Q: What does HSE12+SOC give for ScTe in P-6m2, no. 187?
A: The electronic DOS in a window of about ±0.2 eV centered on the Fermi energy is 0.914 states/eV per atom and the avg. Fermi velocity v_F is 3.878 10⁵ m/s.

Q: What does PBEsol on HSE06 bands + SOC give for γ-InSe in R3m, no. 160?
A: The orientation-averaged electron mobility at room temperature is 1036 cm²/Vs, the 300 K electron mobility parallel to the basal plane is 870.9 cm²/Vs, the μ_e,∥c (300 K) is 1365 cm²/Vs, the average electron mobility in the strained plane at room temperature is 870.9 cm²/Vs, the electron mobility μ_e normal to the strain plane at room temperature is 1365 cm²/Vs and the one-third of the trace of the hole mobility tensor at room temperature is 126.5 cm²/Vs.
As measured, it has an electron mobility of 1390 cm²/(V s) (3.2e+14 carriers per cm³, in the basal plane, 295 K, Hall mobility, Hall effect). As measured, InSe (phase not stated) has a hole mobility of 5 cm²/(V s).

Q: What does PET-OMAD-S (machine-learned potential) give for InAl4SbAs4 in R3m, no. 160 (ε_biax = -1% in the (11-20) plane)?
A: The cell volume per atom is 24.8 Å³/atom.

Q: What does r2SCAN give for La2Cu2GeAl in P-6m2, no. 187 (same cell size and shape as La2Cu2GeSn)?
A: The electronic DOS in a window of about ±0.2 eV centered on the Fermi energy is 0.782 states/eV per atom, the ħω_p (directional average) is 3.054 eV, the in-plane Drude plasma frequency is 3.418 eV, the free-carrier plasma energy in the c direction is 2.147 eV, the directionally averaged resistivity–mean free path product is 18.45 10⁻¹⁶ Ω m² and the (ρλ)_ab is 16.18 10⁻¹⁶ Ω m².

Q: What does PET-MAD-S 1.6 (machine-learned potential) give for BaSrAg in I4mm, no. 107?
A: The bulk modulus is 19 GPa.

Q: What does PBEsol give for IrSb2 in Fm-3m, no. 225?
A: The bulk modulus is 133 GPa.

Q: What does r2SCAN+D3(BJ)-ATM give for Ba4SeS2Te in Pmmm, no. 47 (under uniaxial strain of +1.5% in the [001] direction)?
A: The cell volume per atom is 36.6 Å³/atom.

Task: estimate the HSE06 result for BaLaZn2Si2 in P-3m1, no. 164 (ε_biax = +2% in the (0001) plane).
Answer: electronic DOS in a window of about ±0.2 eV centered on the Fermi energy 0.490 states/eV per atom, E_strained − E_unstrained 9.054 meV/atom and mean in-plane stress (negative in compression) 2.708 GPa

Q: What does LDA give for rock-salt SrO ((001) biaxial strain, ε_∥ = +1.6%, ε_⊥ = 0)?
A: The static dielectric constant is 21.0.
Measurements on unstrained SrO (NaCl type, Fm-3m) find a static permittivity of 13.2.

Q: What does HSE06 give for In3GaSbAs3 in Amm2, no. 38 (ε_biax = +2.4% in the (100) plane)?
A: The E_strained − E_unstrained is 14.27 meV/atom and the mean in-plane stress (negative in compression) is 2.496 GPa.

Task: estimate the PBEsol result for CaRh2P2 in I4/mmm, no. 139.
Answer: electronic DOS in a window of about ±0.2 eV centered on the Fermi energy 0.568 states/eV per atom, VRH shear modulus G 80.04 GPa, isotropic Young's modulus in the Voigt–Reuss–Hill (VRH) scheme 204.1 GPa, elastic constant C11 240.8 GPa, elastic constant C12 93.81 GPa and elastic constant C13 108.4 GPa

Q: What does SevenNet-0 (machine-learned potential) give for Ru3Sb in P63/mmc, no. 194?
A: The E_form is 0.18 eV atom⁻¹.

Q: What does PBEsol give for wurtzite GaP in P63mc?
A: The VRH shear modulus G is 52.61 GPa, the isotropic Young's modulus in the Voigt–Reuss–Hill (VRH) scheme is 130.7 GPa, the ω_max(Γ) of the simulation cell is 365.8 cm-1, the Poisson's ratio (Voigt–Reuss–Hill average) is 0.242, the v_L (polycrystal) is 6.092 km/s and the transverse elastic wave velocity in the polycrystal is 3.555 km/s.
In the lab, GaP (F-43m) shows a shear modulus of 56 GPa (polycrystal, 298 K), a Young's modulus of 139 GPa (polycrystal, 298 K), a longitudinal speed of sound of 6.3 km/s and a transverse speed of sound of 3.75 km/s. In the lab, GaP (zincblende, F-43m) shows a Poisson's ratio of 0.307.

Task: estimate the r2SCAN+D3(BJ) result for Sb2Se2Te in R3m (-3% uniaxial strain along [0001], other dimensions held).
Answer: lowest zone-center optical phonon frequency (negative if imaginary) 48.57 cm-1

Q: What does r2SCAN give for Sc2InAl2N5 in R-3m, no. 166 (remark: without LO-TO splitting)?
A: The highest optical phonon frequency at Γ is 734 cm-1.

Q: What does HSE06 give for Zr6NiGa2 in P-62m, no. 189 (pressurized to 4 GPa)?
A: The lowest zone-center optical phonon frequency (negative if imaginary) is 110.0 cm-1.